{"formula": "ordered Ta0.6Nb0.4C", "sg": "Immm", "case": "+1.5% biaxial strain in the (010) plane", "xc": "GGA-PBEsol", "volume [Å³ per atom]": 11.3}
{"formula": "IrNiSi", "sg": "P4/nmm", "case": "at 6 GPa", "xc": "PET-OMat-S (machine-learned potential)", "volume [Å³ per atom]": 12.3}
{"formula": "SrPtNi4", "sg": "P-6m2", "xc": "r²SCAN", "volume [Å³ per atom]": 15.3}
{"formula": "PdPtB", "sg": "P2/m", "xc": "HSE", "volume [Å³ per atom]": 12.8}
{"formula": "LaLuO3", "sg": "P3m1", "case": "+1.6% biaxial strain in the (11-20) plane", "xc": "PET-OMat-S (machine-learned potential)", "volume [Å³ per atom]": 14.9}
{"formula": "CaTiO3", "sg": "P4/mbm", "xc": "GGA-PBEsol", "volume [Å³ per atom]": 11.1, "experiment": "CaTiO3 (Pnma): volume 11.18 Å³/atom (diffraction)"}
{"formula": "ordered HgSi0.25Ge0.75", "sg": "R3m", "xc": "GGA-PBEsol", "volume [Å³ per atom]": 25.5}
{"formula": "CrPt3", "sg": "I4/mmm", "xc": "GGA-PBEsol", "volume [Å³ per atom]": 14.4, "experiment": "CrPt3 (Pm-3m): volume 14.52 Å³/atom (diffraction)"}
{"formula": "MgCdZn4O6", "sg": "P3", "case": "-3% biaxial strain in the (0001) plane", "xc": "HSE", "volume [Å³ per atom]": 12.2}
{"formula": "Mn2AlZn", "sg": "P4/mmm", "xc": "LAK", "volume [Å³ per atom]": 15.2}
{"formula": "Al2Ga4SbPAs4", "sg": "Cm", "xc": "GGA-PBEsol", "volume [Å³ per atom]": 23.2}
{"formula": "TiZrN2", "sg": "C2/m", "case": "+0.8% uniaxial strain along [010]", "xc": "PET-OMAD-S (machine-learned potential)", "volume [Å³ per atom]": 10.6}
{"formula": "Fe2Ni9Cu", "sg": "P4/mmm", "xc": "GGA-PBEsol", "volume [Å³ per atom]": 10.6}
{"formula": "C2H8N2", "sg": "P21/c", "case": "at 2 GPa", "xc": "rVV10", "volume [Å³ per atom]": 6.3, "experiment": "C2H8N2 (P21/c) at ambient pressure: volume 7.62 Å³/atom (296 K, diffraction)"}
{"formula": "ScAlPAs", "sg": "I41md", "xc": "GGA-PBEsol", "volume [Å³ per atom]": 18.3}
{"formula": "Y6FeBi2", "sg": "P-62m", "xc": "MACE-MPA-0 (machine-learned potential)", "volume [Å³ per atom]": 28.2}